Computed values

| Formula | Space group | Case | expt. | Method | Result |
|---|---|---|---|---|---|
| Pt3Al | I4/mcm, No. 140 | platinum-site antimony (SbPt) (site 1 of 2), 1 out of 24 | - | r²SCAN | near-Fermi-level density of states (DOS, window half-width ≈ 0.4 eV) 0.376 states/eV per atom |
| A15 V3Al | - | - | - | PBEsol | near-Fermi-level density of states (DOS, window half-width ≈ 0.4 eV) 1.483 states/eV per atom |
| Ca2CuGe2 | C2/m, No. 12 | calcium-site hafnium (HfCa) (11-fold site), 1 out of 12 | - | r2SCAN+D3(BJ)-ATM | near-Fermi-level density of states (DOS, window half-width ≈ 0.4 eV) 0.257 states/eV per atom |
| Sc3RuGa2Zn3 | P-62m, No. 189 | - | - | LDA | near-Fermi-level density of states (DOS, window half-width ≈ 0.4 eV) 0.799 states/eV per atom |
| Cu4O3 | I41/amd, No. 141 | - | ordered moment = 0.46 μB (single crystal, for Cu, single-crystal neutron diffraction) | WC | near-Fermi-level density of states (DOS, window half-width ≈ 0.4 eV) 0.455 states/eV per atom; DOS spin polarization near EF 3.54 %; highest spin magnetic moment among all atomic sites 0.231 Bohr magnetons |
| Cu6InO8 | Fm-3m, No. 225 | - | - | r²SCAN | near-Fermi-level density of states (DOS, window half-width ≈ 0.4 eV) 0.431 states/eV per atom |
| NiAg5Cu6Sn4 | Pm, No. 6 | neutral silver vacancy (VAg) (site 4 of 5), periodic cell with 32 atoms | - | HSE06 | near-Fermi-level density of states (DOS, window half-width ≈ 0.4 eV) 0.260 states/eV per atom |
| UIr2Si2 | I4/mmm, No. 139 | uranium-site strontium (SrU), 1 out of 6 | - | LDA | near-Fermi-level density of states (DOS, window half-width ≈ 0.4 eV) 1.370 states/eV per atom; DOS spin polarization near EF 11.02 %; net magnetic moment of the simulation cell (spin only) 2.213 Bohr magnetons; highest spin magnetic moment among all atomic sites 1.613 Bohr magnetons |
| MgPdGa | Pnma, No. 62 | - | - | MGGAC | near-Fermi-level density of states (DOS, window half-width ≈ 0.4 eV) 0.303 states/eV per atom |
| TaNbW2 | P4/mmm, No. 123 | - | - | r²SCAN | near-Fermi-level density of states (DOS, window half-width ≈ 0.4 eV) 0.741 states/eV per atom |
| WMo3 | P2/m, No. 10 | neutral nitrogen interstitial (N_i), periodic cell with 32 atoms | - | r2SCAN+SOC | near-Fermi-level density of states (DOS, window half-width ≈ 0.4 eV) 0.588 states/eV per atom |
| Mo3VTe8 | Imm2, No. 44 | - | - | v2-sregTM | near-Fermi-level density of states (DOS, window half-width ≈ 0.4 eV) 0.375 states/eV per atom; DOS spin polarization near EF -12.35 %; highest spin magnetic moment among all atomic sites 0.906 Bohr magnetons |
| TbIrSi3 | I4mm, No. 107 | silicon-site aluminum (AlSi) (5-fold site), 1 out of 15 | - | r²SCAN | near-Fermi-level density of states (DOS, window half-width ≈ 0.4 eV) 0.566 states/eV per atom; DOS spin polarization near EF -53.29 %; net magnetic moment of the simulation cell (spin only) 29.52 Bohr magnetons; highest spin magnetic moment among all atomic sites 5.951 Bohr magnetons |
| Ti2Mo2Rh | I4/mmm, No. 139 | molybdenum-site niobium (NbMo), 1 out of 10 | - | HSE06 | near-Fermi-level density of states (DOS, window half-width ≈ 0.4 eV) 0.325 states/eV per atom |
| Ba3Sr3SnPb2Ge3 | C2, No. 5 | - | - | optB86b-vdW | near-Fermi-level density of states (DOS, window half-width ≈ 0.4 eV) 0.448 states/eV per atom |
| Hf2Ge | I4/mcm | Y substituting for Hf, 1 in 16 | - | HSE12s | near-Fermi-level density of states (DOS, window half-width ≈ 0.4 eV) 0.371 states/eV per atom |
| La2MoSTe4 | Pm, No. 6 | - | - | optB88-vdW | near-Fermi-level density of states (DOS, window half-width ≈ 0.4 eV) 0.691 states/eV per atom |
| CrTi2ZrN4 | R3m, No. 160 | nitrogen-site oxygen (ON) (next to 3 Cr and 3 Ti), 1 out of 16 | - | HSE06 | near-Fermi-level density of states (DOS, window half-width ≈ 0.4 eV) 0.236 states/eV per atom; DOS spin polarization near EF -11.44 %; net magnetic moment of the simulation cell (spin only) 8.139 Bohr magnetons; highest spin magnetic moment among all atomic sites 2.398 Bohr magnetons |
| Hf2Nb2VC5 | R-3m, No. 166 | neutral hafnium vacancy (Vac_Hf), periodic cell with 40 atoms | - | r²SCAN | near-Fermi-level density of states (DOS, window half-width ≈ 0.4 eV) 0.299 states/eV per atom |
| NbV4Pt5 | P4/mmm, No. 123 | platinum-site iron (Fe_Pt) (site 3 of 3), x_Fe = 20% | - | mBEEF | near-Fermi-level density of states (DOS, window half-width ≈ 0.4 eV) 0.854 states/eV per atom |
| YMnCrSi2 | I-4m2, No. 119 | yttrium-site lanthanum (LaY), 1 out of 5 | - | r²SCAN | near-Fermi-level density of states (DOS, window half-width ≈ 0.4 eV) 0.467 states/eV per atom; DOS spin polarization near EF 6.50 %; net magnetic moment of the simulation cell (spin only) 1.764 Bohr magnetons; highest spin magnetic moment among all atomic sites 3.236 Bohr magnetons |
| La2Ni4AuSb3 | P-4m2, No. 115 | gold-site silver (AgAu), 1 out of 4 | - | HSE06 | near-Fermi-level density of states (DOS, window half-width ≈ 0.4 eV) 0.350 states/eV per atom |
| RuPt2NiAl4 | I4/mmm, No. 139 | nickel-site silver (AgNi), 1 out of 4 | - | HSE06 | near-Fermi-level density of states (DOS, window half-width ≈ 0.4 eV) 0.244 states/eV per atom |
| Fe3CoSi4 | R3, No. 146 | iron-site copper (CuFe), 1 out of 12 | - | PBEsol | near-Fermi-level density of states (DOS, window half-width ≈ 0.4 eV) 0.705 states/eV per atom; DOS spin polarization near EF -4.35 %; net magnetic moment of the simulation cell (spin only) 4.608 Bohr magnetons; highest spin magnetic moment among all atomic sites 0.535 Bohr magnetons |